Relaxed structures from a DFT study of interstitial Zn in C (Fd-3m)

They can include metastable forms and reference structures, such as a clean host or a free molecule. Learned potentials proposed many of the starting structures, and made any amorphous part.

A periodic cell (C128Zn, charge -1, net moment 3 μB), relaxed in r2SCAN with forces of up to 0.22 eV/Å left:
129
Lattice="7.1195 -7.1195 0 7.1195 0 7.1195 0 -7.1195 7.1195" pbc="T T T"
C 4.907 -3.998 1.338
C 3.119 -2.242 1.314
C 6.725 -5.768 1.382
C 1.359 -0.443 1.351
C 7.566 -8.457 2.229
C 5.802 -6.675 2.244
C 4.012 -4.894 2.221
C 2.221 -3.12 2.222
C 3.085 -0.494 3.027
C 6.683 -7.564 3.124
C 4.903 -5.783 3.115
C 8.453 -5.774 3.107
C 3.117 -4.014 3.108
C 6.68 -4.001 3.109
C 4.913 -2.273 3.064
C 1.326 -2.232 3.117
C 7.559 -10.24 4.008
C 5.786 -8.453 4.005
C 9.334 -8.46 3.991
C 4.009 -6.67 4.002
C 7.567 -6.667 4.004
C 2.227 -4.895 4.003
C 5.787 -4.892 4.001
C 4.003 -3.133 3.986
C 4.793 -0.731 4.64
C 6.673 -9.344 4.896
C 4.897 -7.561 4.893
C 8.459 -7.548 4.889
C 3.12 -5.784 4.893
C 6.674 -5.777 4.893
C 1.348 -3.996 4.899
C 4.897 -4.006 4.887
C 8.406 -3.955 4.876
C 3.09 -2.259 4.883
C 6.683 -2.227 4.883
C 9.95 -5.525 4.997
C 11.108 -8.51 5.725
C 7.604 -11.982 5.79
C 5.773 -10.232 5.783
C 9.341 -10.239 5.774
C 4.003 -8.447 5.779
C 7.569 -8.446 5.776
C 2.232 -6.67 5.786
C 5.786 -6.67 5.779
C 9.289 -6.615 5.799
C 4.009 -4.893 5.78
C 7.545 -4.877 5.785
C 5.785 -3.113 5.776
C 6.687 -11.109 6.682
C 4.893 -9.342 6.669
C 8.467 -9.332 6.665
C 3.119 -7.562 6.671
C 6.679 -7.56 6.668
C 10.255 -7.545 6.654
C 1.361 -5.778 6.686
C 4.897 -5.784 6.67
C 8.421 -5.773 6.7
C 3.122 -4.001 6.67
C 6.666 -3.998 6.673
C 10.184 -3.915 6.704
C 4.901 -2.223 6.657
C 8.439 -2.202 6.672
C 6.764 -0.478 6.726
C 12.279 -5.892 6.963
C 5.788 -8.456 7.548
C 9.361 -8.437 7.548
C 7.619 -13.807 7.608
C 5.84 -11.978 7.646
C 9.359 -12.009 7.565
C 3.998 -10.225 7.566
C 7.577 -10.218 7.556
C 11.131 -10.229 7.555
C 2.226 -8.453 7.563
C 12.917 -8.464 7.569
C 4.008 -6.676 7.557
C 7.558 -6.664 7.566
C 11.184 -6.689 7.618
C 5.784 -4.894 7.561
C 9.339 -4.88 7.573
C 7.559 -3.112 7.566
C 6.684 -9.34 8.444
C 10.245 -9.334 8.443
C 4.902 -7.577 8.429
C 8.466 -7.555 8.442
C 6.684 -5.789 8.444
C 8.465 -11.115 8.451
C 12.027 -7.591 8.488
C 3.121 -5.787 8.451
C 10.252 -5.78 8.451
C 4.894 -4.007 8.453
C 8.448 -4.007 8.463
C 6.673 -2.235 8.461
C 9.342 -13.799 9.336
C 11.124 -12.024 9.34
C 5.787 -10.251 9.32
C 9.351 -10.221 9.329
C 12.9 -10.24 9.35
C 3.993 -8.497 9.291
C 11.134 -8.457 9.348
C 7.579 -8.446 9.331
C 5.815 -6.68 9.305
C 9.352 -6.667 9.339
C 7.559 -4.898 9.349
C 7.587 -12.011 9.359
C 10.227 -11.114 10.219
C 8.458 -9.334 10.226
C 12.011 -9.333 10.225
C 6.69 -7.572 10.223
C 10.24 -7.558 10.231
C 4.915 -5.837 10.172
C 8.456 -5.787 10.237
C 6.665 -4.016 10.245
C 4.113 -6.925 10.832
C 9.26 -11.957 11.086
C 12.89 -12.027 11.137
C 7.546 -10.212 11.12
C 11.118 -10.194 11.091
C 5.819 -8.537 11.067
C 9.343 -8.439 11.119
C 7.567 -6.675 11.135
C 11.96 -11.064 11.993
C 10.223 -9.319 12.007
C 8.459 -7.56 12.016
C 6.739 -5.764 12.068
Zn 11.576 -13.34 12.455
C 10.864 -11.719 12.792
C 9.299 -10.179 12.914
C 7.572 -8.457 12.909
C 13.197 -13.685 13.158

A periodic cell (C128Zn, charge +1, net moment 1 μB), relaxed in r2SCAN with forces of up to 0.28 eV/Å left:
129
Lattice="7.1195 -7.1195 0 7.1195 0 7.1195 0 -7.1195 7.1195" pbc="T T T"
C 4.898 -4.018 1.332
C 3.122 -2.229 1.337
C 6.715 -5.788 1.375
C 1.357 -0.454 1.35
C 7.57 -8.461 2.235
C 5.794 -6.686 2.243
C 4.009 -4.901 2.223
C 2.229 -3.12 2.227
C 6.679 -7.569 3.124
C 4.899 -5.789 3.117
C 8.433 -5.778 3.093
C 3.121 -4.011 3.112
C 6.671 -4.007 3.108
C 1.341 -2.229 3.119
C 4.899 -2.239 3.104
C 3.1 -0.467 3.094
C 7.57 -10.232 4.008
C 5.782 -8.452 4.002
C 9.342 -8.461 4.008
C 4.005 -6.674 4.002
C 7.56 -6.674 4.002
C 2.231 -4.898 4.001
C 5.783 -4.896 4.002
C 4.006 -3.122 4.001
C 10.064 -5.708 4.846
C 6.674 -9.34 4.893
C 4.895 -7.562 4.892
C 8.45 -7.564 4.893
C 3.119 -5.786 4.892
C 6.672 -5.785 4.892
C 1.347 -4.005 4.893
C 4.896 -4.009 4.892
C 8.419 -3.981 4.882
C 3.116 -2.236 4.894
C 6.683 -2.237 4.896
C 4.924 -0.56 4.905
C 7.591 -12.016 5.79
C 5.767 -10.213 5.782
C 9.345 -10.237 5.782
C 7.563 -8.454 5.78
C 11.124 -8.482 5.792
C 3.999 -8.444 5.779
C 2.232 -6.677 5.784
C 5.783 -6.674 5.781
C 9.321 -6.659 5.782
C 4.005 -4.897 5.781
C 7.553 -4.89 5.779
C 5.785 -3.123 5.784
C 6.665 -11.142 6.668
C 4.888 -9.335 6.675
C 8.454 -9.345 6.667
C 3.118 -7.564 6.674
C 6.675 -7.564 6.668
C 10.251 -7.555 6.669
C 1.352 -5.794 6.683
C 4.896 -5.785 6.67
C 8.444 -5.778 6.676
C 3.117 -4.008 6.67
C 6.675 -4.008 6.674
C 10.156 -3.926 6.7
C 4.904 -2.243 6.684
C 8.449 -2.218 6.677
C 6.775 -0.544 6.737
C 12.221 -5.992 6.955
C 7.604 -13.814 7.597
C 5.83 -12.043 7.621
C 9.345 -12.015 7.56
C 4.001 -10.231 7.566
C 7.557 -10.238 7.552
C 11.123 -10.238 7.56
C 2.231 -8.458 7.568
C 5.781 -8.454 7.557
C 12.921 -8.495 7.596
C 9.345 -8.45 7.552
C 4.005 -6.675 7.559
C 7.562 -6.673 7.558
C 11.15 -6.721 7.62
C 5.784 -4.896 7.559
C 9.339 -4.892 7.565
C 7.566 -3.122 7.568
C 8.45 -11.125 8.443
C 6.671 -9.347 8.444
C 10.235 -9.34 8.443
C 4.896 -7.571 8.444
C 8.457 -7.561 8.444
C 3.113 -5.786 8.444
C 6.681 -5.785 8.444
C 4.896 -4.003 8.444
C 12.017 -7.606 8.495
C 10.247 -5.788 8.451
C 8.459 -4.011 8.456
C 6.684 -2.245 8.469
C 9.342 -13.794 9.341
C 7.569 -12.018 9.347
C 11.111 -12.003 9.316
C 5.781 -10.242 9.334
C 9.332 -10.224 9.321
C 12.903 -10.232 9.34
C 4.005 -8.465 9.336
C 7.563 -8.455 9.332
C 11.126 -8.461 9.347
C 5.792 -6.683 9.318
C 9.351 -6.673 9.334
C 7.574 -4.896 9.335
C 10.215 -11.105 10.203
C 8.449 -9.339 10.225
C 12.008 -9.323 10.213
C 6.678 -7.568 10.227
C 10.237 -7.561 10.228
C 4.896 -5.784 10.156
C 8.468 -5.788 10.223
C 6.698 -3.988 10.212
C 11.085 -13.826 11.037
C 12.936 -11.973 11.037
C 9.267 -11.988 11.064
C 7.548 -10.229 11.114
C 11.096 -10.159 11.064
C 5.799 -8.485 11.11
C 9.337 -8.44 11.114
C 7.593 -6.69 11.111
C 11.941 -10.958 11.962
C 10.211 -9.309 12.002
C 8.466 -7.573 12.015
C 6.788 -5.813 12.022
Zn 11.944 -12.835 12.372
C 10.775 -11.671 12.724
C 9.292 -10.183 12.912
C 7.595 -8.487 12.916
C 13.074 -13.969 13.049

A periodic cell (C128Zn), relaxed in r2SCAN with forces of up to 0.27 eV/Å left:
129
Lattice="7.1195 -7.1195 0 7.1195 0 7.1195 0 -7.1195 7.1195" pbc="T T T"
C 6.647 -5.772 1.343
C 4.891 -4.021 1.343
C 1.345 -0.426 1.325
C 3.13 -2.281 1.377
C 7.565 -8.446 2.204
C 5.768 -6.669 2.227
C 3.991 -4.899 2.232
C 2.225 -3.129 2.235
C 6.675 -7.559 3.101
C 4.878 -5.787 3.125
C 3.101 -3.999 3.113
C 6.65 -4.002 3.135
C 1.335 -2.215 3.1
C 4.889 -2.236 3.14
C 3.109 -0.427 3.111
C 8.41 -5.774 3.152
C 7.551 -10.217 3.982
C 5.787 -8.454 3.977
C 9.339 -8.444 3.995
C 3.979 -6.676 4.008
C 7.548 -6.667 4.009
C 2.207 -4.859 3.971
C 5.765 -4.9 4.02
C 3.991 -3.122 4.019
C 6.672 -9.343 4.88
C 4.909 -7.58 4.866
C 8.449 -7.561 4.888
C 3.053 -5.751 4.852
C 6.68 -5.792 4.886
C 10.222 -5.778 4.894
C 1.308 -3.974 4.874
C 4.877 -4.016 4.918
C 8.444 -3.999 4.905
C 3.103 -2.217 4.892
C 6.667 -2.223 4.91
C 4.879 -0.44 4.894
C 1.985 -6.489 5.583
C 4.082 -8.564 5.697
C 5.827 -6.691 5.746
C 7.47 -11.942 5.752
C 5.789 -10.256 5.771
C 9.324 -10.216 5.777
C 7.568 -8.458 5.776
C 11.11 -8.449 5.783
C 9.335 -6.672 5.781
C 3.973 -4.92 5.802
C 7.556 -4.896 5.787
C 5.77 -3.116 5.796
C 4.97 -5.86 6.647
C 1.158 -5.671 6.602
C 6.641 -11.098 6.666
C 4.95 -9.415 6.657
C 8.444 -9.335 6.674
C 6.7 -7.584 6.669
C 10.223 -7.56 6.674
C 8.449 -5.786 6.674
C 11.999 -5.782 6.674
C 3.081 -3.968 6.689
C 6.665 -4.01 6.678
C 10.233 -4.014 6.674
C 4.881 -2.219 6.677
C 8.471 -2.227 6.672
C 6.652 -0.437 6.67
C 3.488 -7.96 6.79
Zn 2.784 -6.467 7.163
C 4.378 -7.027 7.437
C 7.509 -13.765 7.55
C 5.769 -12.01 7.563
C 9.233 -11.845 7.624
C 4.018 -10.271 7.571
C 7.531 -10.208 7.571
C 11.108 -10.22 7.567
C 2.3 -8.554 7.588
C 5.846 -8.515 7.583
C 9.334 -8.447 7.566
C 12.89 -8.448 7.561
C 7.562 -6.678 7.564
C 11.111 -6.673 7.564
C 5.776 -4.919 7.564
C 9.335 -4.897 7.563
C 7.561 -3.114 7.56
C 4.876 -4.009 8.445
C 6.67 -2.22 8.442
C 8.381 -11.039 8.48
C 6.688 -9.358 8.465
C 10.221 -9.33 8.461
C 4.992 -7.64 8.531
C 8.447 -7.562 8.457
C 12.003 -7.559 8.455
C 6.668 -5.793 8.458
C 10.224 -5.784 8.454
C 8.449 -4.006 8.452
C 10.046 -12.666 8.657
C 12.892 -10.233 9.326
C 11.11 -8.445 9.343
C 9.331 -6.67 9.342
C 7.552 -4.893 9.334
C 9.299 -13.736 9.397
C 7.528 -11.993 9.362
C 11.094 -11.965 9.371
C 5.774 -10.239 9.357
C 9.318 -10.196 9.366
C 4.013 -8.471 9.37
C 7.556 -8.448 9.354
C 5.787 -6.682 9.364
C 12.006 -9.342 10.219
C 6.659 -7.557 10.236
C 10.219 -7.558 10.237
C 4.87 -5.779 10.222
C 8.436 -5.778 10.221
C 6.66 -4 10.218
C 10.227 -11.088 10.259
C 8.443 -9.32 10.255
C 11.11 -13.786 11.121
C 9.327 -12 11.138
C 12.872 -12.009 11.103
C 7.55 -10.227 11.137
C 11.107 -10.225 11.117
C 5.775 -8.454 11.136
C 9.331 -8.437 11.136
C 7.519 -6.673 11.098
C 12 -11.124 12.001
C 10.235 -9.358 11.991
C 8.4 -7.538 11.986
C 6.63 -5.766 11.99
C 12.879 -13.786 12.897
C 11.114 -12.015 12.898
C 9.344 -10.238 12.9
C 7.56 -8.44 12.911

A periodic cell (C128Zn), relaxed in r2SCAN with forces of up to 0.36 eV/Å left:
129
Lattice="7.1195 -7.1195 0 7.1195 0 7.1195 0 -7.1195 7.1195" pbc="T T T"
C 6.695 -5.792 1.343
C 4.909 -4.023 1.35
C 3.14 -2.241 1.343
C 1.43 -0.395 1.317
C 7.734 -8.356 2.162
C 4.019 -4.914 2.243
C 2.249 -3.131 2.237
C 5.816 -6.67 2.253
C 4.912 -5.796 3.131
C 8.489 -5.782 3.135
C 3.132 -4.022 3.127
C 6.687 -4.022 3.131
C 1.407 -2.214 3.118
C 4.91 -2.244 3.128
C 3.135 -0.464 3.129
C 6.779 -7.424 3.182
C 7.576 -10.241 4.029
C 9.379 -8.463 4.03
C 4.023 -6.7 4.01
C 7.634 -6.615 4.042
C 2.231 -4.914 4.008
C 5.799 -4.905 4.026
C 4.021 -3.133 4.019
C 5.968 -8.237 4.217
C 8.49 -7.566 4.927
C 4.922 -7.541 4.933
C 3.127 -5.807 4.891
C 6.701 -5.771 4.93
C 10.245 -5.81 4.923
C 1.341 -4.024 4.895
C 4.91 -4.02 4.909
C 8.466 -4.021 4.92
C 3.136 -2.243 4.912
C 6.691 -2.244 4.908
C 4.908 -0.471 4.915
C 6.723 -9.306 4.978
C 7.568 -12.03 5.788
C 9.349 -10.251 5.788
C 5.792 -10.242 5.8
C 4.03 -8.473 5.786
C 7.611 -8.463 5.842
C 11.145 -8.481 5.81
C 2.24 -6.694 5.784
C 5.792 -6.663 5.822
C 9.368 -6.693 5.819
C 4.014 -4.918 5.784
C 7.577 -4.893 5.82
C 5.8 -3.131 5.802
C 6.684 -11.139 6.683
C 4.909 -9.36 6.688
C 8.474 -9.359 6.696
C 3.147 -7.585 6.667
C 6.692 -7.574 6.703
C 10.255 -7.593 6.703
C 1.349 -5.793 6.669
C 4.913 -5.802 6.682
C 8.469 -5.799 6.703
C 12.029 -5.816 6.704
C 3.113 -4.028 6.66
C 6.689 -4.007 6.701
C 10.245 -4.026 6.701
C 4.92 -2.251 6.695
C 8.5 -2.244 6.664
C 6.691 -0.437 6.66
C 11.11 -10.276 7.548
C 12.959 -8.446 7.547
C 7.591 -13.788 7.56
C 5.797 -12.03 7.578
C 9.348 -12.036 7.564
C 4.021 -10.252 7.578
C 7.572 -10.253 7.575
C 2.271 -8.459 7.556
C 5.798 -8.473 7.58
C 9.344 -8.485 7.573
C 4.018 -6.7 7.567
C 7.573 -6.693 7.588
C 11.144 -6.712 7.602
C 5.785 -4.933 7.553
C 9.354 -4.915 7.595
C 7.617 -3.105 7.553
C 6.898 -2.063 8.276
C 10.2 -9.383 8.432
C 4.817 -4.139 8.374
C 8.454 -11.15 8.46
C 6.685 -9.365 8.468
C 4.908 -7.589 8.464
C 8.463 -7.589 8.47
C 12.047 -7.617 8.493
C 3.111 -5.83 8.455
C 6.675 -5.812 8.463
C 10.251 -5.811 8.48
C 8.457 -4.013 8.476
C 9.381 -13.791 9.35
C 11.069 -12.107 9.341
C 11.065 -8.547 9.332
C 7.577 -12.029 9.359
C 5.797 -10.254 9.359
C 9.325 -10.275 9.353
C 4.021 -8.474 9.357
C 7.572 -8.479 9.36
C 5.788 -6.707 9.359
C 9.356 -6.706 9.361
C 7.55 -4.927 9.355
C 12.513 -10.658 9.47
Zn 13.344 -9.268 9.93
C 11.669 -9.691 10.115
C 8.458 -9.373 10.248
C 6.685 -7.59 10.249
C 10.248 -7.61 10.247
C 8.461 -5.811 10.245
C 10.178 -11.204 10.266
C 4.882 -5.846 10.255
C 6.596 -4.155 10.271
C 11.127 -13.83 11.147
C 9.334 -12.049 11.148
C 7.574 -10.256 11.143
C 5.796 -8.477 11.141
C 9.354 -8.487 11.139
C 7.572 -6.701 11.139
C 12.889 -12.1 11.185
C 11.036 -10.324 11.203
C 10.236 -9.375 12.045
C 8.471 -7.589 12.019
C 6.677 -5.826 12.043
C 12.009 -11.163 12.051
C 12.918 -13.814 12.919
C 11.132 -12.047 12.944
C 9.362 -10.248 12.92
C 7.583 -8.47 12.907

A periodic cell (C128Zn, net moment 2 μB), relaxed in r2SCAN with forces of up to 0.28 eV/Å left:
129
Lattice="7.1195 -7.1195 0 7.1195 0 7.1195 0 -7.1195 7.1195" pbc="T T T"
C 6.648 -5.774 1.341
C 4.891 -4.017 1.342
C 1.334 -0.431 1.337
C 3.123 -2.272 1.373
C 7.559 -8.446 2.213
C 5.766 -6.67 2.227
C 3.992 -4.896 2.228
C 2.224 -3.125 2.232
C 6.669 -7.559 3.106
C 4.878 -5.785 3.122
C 3.101 -3.996 3.108
C 6.652 -4.001 3.133
C 1.333 -2.216 3.102
C 4.888 -2.231 3.133
C 3.108 -0.432 3.117
C 8.409 -5.776 3.158
C 7.553 -10.217 3.985
C 5.783 -8.453 3.984
C 9.336 -8.445 3.998
C 3.982 -6.675 4.005
C 7.544 -6.668 4.012
C 2.21 -4.858 3.966
C 5.766 -4.898 4.017
C 3.991 -3.118 4.013
C 3.064 -5.747 4.842
C 6.672 -9.343 4.883
C 4.901 -7.579 4.873
C 8.448 -7.56 4.892
C 6.676 -5.792 4.887
C 10.224 -5.78 4.897
C 1.313 -3.976 4.873
C 4.877 -4.011 4.91
C 8.446 -4 4.907
C 3.103 -2.217 4.892
C 6.665 -2.223 4.907
C 4.88 -0.441 4.893
C 2.003 -6.504 5.556
C 7.477 -11.947 5.745
C 4.079 -8.573 5.723
C 5.82 -6.686 5.747
C 5.795 -10.257 5.775
C 9.327 -10.217 5.778
C 7.567 -8.457 5.777
C 11.111 -8.45 5.784
C 9.336 -6.672 5.784
C 3.978 -4.911 5.794
C 7.555 -4.896 5.787
C 5.77 -3.117 5.793
C 4.956 -5.845 6.649
C 1.149 -5.692 6.582
C 6.647 -11.105 6.665
C 4.949 -9.414 6.657
C 8.446 -9.337 6.675
C 6.697 -7.58 6.669
C 10.225 -7.561 6.674
C 8.449 -5.785 6.675
C 12 -5.783 6.672
C 3.092 -3.967 6.69
C 6.666 -4.009 6.678
C 10.232 -4.012 6.675
C 4.883 -2.22 6.677
C 8.465 -2.227 6.674
C 6.65 -0.443 6.668
C 3.447 -7.953 6.796
Zn 2.725 -6.426 7.168
C 4.363 -6.979 7.438
C 7.504 -13.774 7.547
C 5.768 -12.011 7.562
C 9.258 -11.84 7.638
C 4.015 -10.266 7.569
C 7.538 -10.214 7.571
C 11.114 -10.22 7.569
C 2.283 -8.54 7.586
C 5.844 -8.511 7.58
C 12.889 -8.451 7.561
C 9.335 -8.448 7.565
C 7.563 -6.678 7.562
C 11.112 -6.672 7.564
C 5.775 -4.912 7.562
C 9.336 -4.896 7.563
C 7.56 -3.114 7.56
C 4.88 -4.008 8.448
C 6.669 -2.22 8.445
C 8.387 -11.049 8.486
C 6.69 -9.361 8.462
C 10.222 -9.331 8.461
C 5 -7.637 8.505
C 8.448 -7.563 8.456
C 12.002 -7.561 8.454
C 6.669 -5.791 8.453
C 10.225 -5.784 8.454
C 8.449 -4.004 8.452
C 10.065 -12.686 8.689
C 12.894 -10.232 9.33
C 11.111 -8.447 9.345
C 9.331 -6.671 9.341
C 7.551 -4.893 9.331
C 9.296 -13.746 9.412
C 7.529 -11.999 9.363
C 11.106 -11.968 9.383
C 5.775 -10.238 9.354
C 9.323 -10.2 9.369
C 4.011 -8.464 9.362
C 7.558 -8.451 9.352
C 5.79 -6.685 9.355
C 12.007 -9.343 10.224
C 6.659 -7.559 10.231
C 10.221 -7.56 10.236
C 4.879 -5.783 10.225
C 8.436 -5.776 10.217
C 6.663 -4 10.22
C 10.23 -11.089 10.265
C 8.446 -9.326 10.253
C 11.112 -13.787 11.122
C 9.328 -12.002 11.141
C 12.877 -12.011 11.104
C 7.552 -10.228 11.137
C 11.11 -10.226 11.124
C 5.775 -8.453 11.132
C 9.333 -8.443 11.133
C 7.521 -6.676 11.091
C 12.005 -11.126 12.004
C 10.239 -9.36 12
C 8.404 -7.548 11.977
C 6.633 -5.77 11.985
C 12.882 -13.788 12.894
C 11.115 -12.015 12.901
C 9.343 -10.237 12.903
C 7.559 -8.444 12.908

A periodic cell (C128Zn, charge -1, net moment 1 μB), relaxed in r2SCAN with forces of up to 0.22 eV/Å left:
129
Lattice="7.1195 -7.1195 0 7.1195 0 7.1195 0 -7.1195 7.1195" pbc="T T T"
C 4.91 -4.033 1.348
C 3.162 -2.295 1.315
C 6.677 -5.802 1.365
C 1.362 -0.384 1.433
C 2.43 -3.36 2.05
Zn 0.865 -2.532 2.016
C 5.77 -6.677 2.261
C 4.032 -4.943 2.251
C 7.717 -8.055 2.614
C 4.895 -5.808 3.129
C 3.14 -4.062 3.108
C 6.672 -4.021 3.134
C 4.89 -2.249 3.131
C 6.613 -7.462 3.217
C 8.462 -5.77 3.158
C 3.141 -0.45 3.154
C 8.308 -8.979 3.562
C 5.764 -8.455 4.039
C 3.994 -6.691 4.026
C 2.216 -4.903 4.012
C 5.774 -4.909 4.023
C 3.988 -3.134 4.01
C 7.542 -10.176 4.114
C 9.414 -8.388 4.149
C 7.542 -6.618 4.091
C 4.875 -7.582 4.924
C 3.1 -5.801 4.913
C 6.667 -5.775 4.938
C 10.248 -5.797 4.917
C 1.335 -3.998 4.916
C 4.875 -4.022 4.894
C 8.457 -4.025 4.908
C 3.135 -2.228 4.931
C 6.667 -2.249 4.903
C 4.907 -0.463 4.916
C 6.637 -9.347 4.966
C 8.48 -7.516 4.991
C 7.569 -12.027 5.803
C 5.774 -10.243 5.817
C 9.346 -10.241 5.807
C 3.994 -8.475 5.809
C 11.126 -8.478 5.801
C 7.561 -8.45 5.84
C 2.215 -6.697 5.809
C 5.773 -6.693 5.812
C 9.355 -6.669 5.836
C 3.989 -4.914 5.798
C 7.555 -4.932 5.784
C 5.76 -3.147 5.772
C 6.649 -4.087 6.615
C 6.679 -11.14 6.695
C 4.902 -9.368 6.686
C 8.455 -9.357 6.705
C 3.097 -7.595 6.703
C 6.67 -7.58 6.71
C 10.248 -7.584 6.701
C 1.332 -5.805 6.702
C 4.875 -5.819 6.691
C 8.466 -5.823 6.676
C 12.032 -5.81 6.694
C 3.104 -4.022 6.691
C 10.257 -4.04 6.668
C 8.44 -2.269 6.662
C 4.87 -2.237 6.664
C 6.685 -0.477 6.706
C 7.494 -3.233 7.426
C 12.88 -8.498 7.547
C 9.374 -4.994 7.519
C 7.569 -13.814 7.61
C 5.797 -12.036 7.585
C 9.342 -12.032 7.588
C 4.042 -10.255 7.55
C 7.565 -10.251 7.588
C 11.11 -10.259 7.574
C 2.214 -8.493 7.604
C 5.779 -8.475 7.588
C 9.348 -8.473 7.588
C 3.991 -6.702 7.589
C 7.564 -6.699 7.583
C 11.148 -6.714 7.588
C 5.764 -4.941 7.566
C 6.464 -2.442 8.242
C 8.53 -4.183 8.371
C 8.455 -11.14 8.477
C 6.675 -9.363 8.477
C 10.235 -9.367 8.472
C 4.886 -7.592 8.478
C 8.458 -7.587 8.474
C 12.034 -7.597 8.477
C 3.128 -5.791 8.485
C 6.67 -5.821 8.464
C 10.261 -5.835 8.462
C 4.856 -4.061 8.469
C 12.85 -10.297 9.31
C 7.578 -4.952 9.338
C 9.385 -13.764 9.38
C 7.566 -12.025 9.372
C 11.117 -12.042 9.358
C 5.785 -10.255 9.361
C 9.346 -10.252 9.364
C 3.999 -8.487 9.365
C 7.566 -8.474 9.364
C 11.129 -8.477 9.36
C 5.782 -6.7 9.36
C 9.353 -6.705 9.359
C 12.022 -9.361 10.239
C 8.46 -5.814 10.248
C 6.682 -4.012 10.236
C 10.241 -11.14 10.253
C 8.456 -9.365 10.253
C 6.675 -7.587 10.251
C 10.238 -7.589 10.252
C 4.907 -5.798 10.252
C 11.147 -13.803 11.145
C 9.352 -12.018 11.148
C 12.921 -12.026 11.136
C 7.563 -10.253 11.141
C 11.135 -10.249 11.134
C 5.782 -8.476 11.138
C 9.345 -8.476 11.142
C 7.568 -6.697 11.14
C 12.028 -11.138 12.027
C 10.238 -9.368 12.028
C 8.453 -7.587 12.032
C 6.686 -5.801 12.031
C 12.921 -13.816 12.926
C 11.145 -12.037 12.909
C 9.348 -10.263 12.909
C 7.56 -8.479 12.914

A periodic cell (C128Zn, charge -1, net moment 3 μB), relaxed in r2SCAN with forces of up to 0.20 eV/Å left:
129
Lattice="7.1195 -7.1195 0 7.1195 0 7.1195 0 -7.1195 7.1195" pbc="T T T"
C 3.175 -2.297 1.341
C 6.678 -5.801 1.364
C 4.918 -4.036 1.355
C 1.354 -0.403 1.415
Zn 0.888 -2.691 1.804
C 2.514 -3.388 2.142
C 5.781 -6.685 2.257
C 4.057 -4.958 2.264
C 7.67 -8.182 2.5
C 4.916 -5.821 3.139
C 6.677 -4.02 3.139
C 4.896 -2.247 3.136
C 3.128 -0.454 3.148
C 6.643 -7.496 3.192
C 8.46 -5.779 3.153
C 3.202 -4.075 3.173
C 8.351 -9.108 3.427
C 5.773 -8.461 4.036
C 4.004 -6.698 4.034
C 2.236 -4.918 4.04
C 5.783 -4.913 4.03
C 4.009 -3.139 4.032
C 7.548 -10.194 4.087
C 9.377 -8.417 4.113
C 7.55 -6.639 4.075
C 4.885 -7.586 4.928
C 3.112 -5.811 4.931
C 6.676 -5.782 4.939
C 10.242 -5.793 4.918
C 1.339 -4.007 4.919
C 4.875 -4.022 4.898
C 8.451 -4.019 4.918
C 3.12 -2.232 4.923
C 6.661 -2.237 4.896
C 4.896 -0.455 4.91
C 6.648 -9.352 4.955
C 8.47 -7.534 4.97
C 7.569 -12.025 5.805
C 5.779 -10.243 5.816
C 9.342 -10.244 5.808
C 3.996 -8.477 5.816
C 7.561 -8.455 5.83
C 11.105 -8.469 5.788
C 2.219 -6.699 5.817
C 5.779 -6.691 5.816
C 9.344 -6.67 5.827
C 3.997 -4.916 5.809
C 7.555 -4.914 5.803
C 5.737 -3.145 5.755
C 6.621 -4.053 6.613
C 8.398 -2.223 6.642
C 6.679 -11.139 6.697
C 4.905 -9.368 6.692
C 8.455 -9.356 6.703
C 3.104 -7.594 6.712
C 6.674 -7.577 6.711
C 10.238 -7.579 6.696
C 1.332 -5.802 6.703
C 4.885 -5.814 6.703
C 8.465 -5.806 6.694
C 12.023 -5.8 6.692
C 3.104 -4.023 6.694
C 10.244 -4.032 6.686
C 4.844 -2.226 6.651
C 6.666 -0.449 6.691
C 7.303 -3.021 7.296
C 12.818 -8.435 7.533
C 7.563 -13.809 7.601
C 5.797 -12.034 7.586
C 9.341 -12.03 7.589
C 4.042 -10.259 7.559
C 11.102 -10.254 7.573
C 7.566 -10.249 7.589
C 2.209 -8.486 7.605
C 5.785 -8.474 7.591
C 9.344 -8.47 7.588
C 3.996 -6.699 7.596
C 7.57 -6.69 7.59
C 11.145 -6.711 7.588
C 9.4 -4.997 7.555
C 5.776 -4.924 7.577
C 6.385 -2.347 8.22
C 8.454 -11.139 8.48
C 6.678 -9.362 8.48
C 10.231 -9.363 8.473
C 4.896 -7.587 8.482
C 8.46 -7.585 8.48
C 12.011 -7.576 8.47
C 10.284 -5.853 8.464
C 3.122 -5.792 8.486
C 6.69 -5.801 8.475
C 4.858 -4.05 8.469
C 8.718 -4.314 8.587
C 12.844 -10.268 9.311
C 9.373 -13.773 9.376
C 7.566 -12.026 9.372
C 11.116 -12.036 9.36
C 5.789 -10.255 9.366
C 9.343 -10.248 9.366
C 4.005 -8.484 9.37
C 7.566 -8.471 9.367
C 11.124 -8.473 9.362
C 5.79 -6.689 9.363
C 9.36 -6.713 9.371
C 7.622 -4.968 9.385
C 12.015 -9.358 10.243
C 6.692 -4.005 10.242
C 10.236 -11.137 10.256
C 8.454 -9.362 10.257
C 6.678 -7.58 10.255
C 10.241 -7.593 10.26
C 4.905 -5.792 10.252
C 8.465 -5.838 10.287
C 11.136 -13.8 11.142
C 12.917 -12.016 11.134
C 7.56 -10.248 11.144
C 11.126 -10.246 11.141
C 5.78 -8.468 11.135
C 9.343 -8.473 11.148
C 9.347 -12.018 11.151
C 7.571 -6.698 11.153
C 12.023 -11.133 12.029
C 10.23 -9.365 12.039
C 8.449 -7.574 12.03
C 6.682 -5.793 12.03
C 12.909 -13.798 12.918
C 11.135 -12.025 12.915
C 9.33 -10.252 12.927
C 7.556 -8.441 12.89
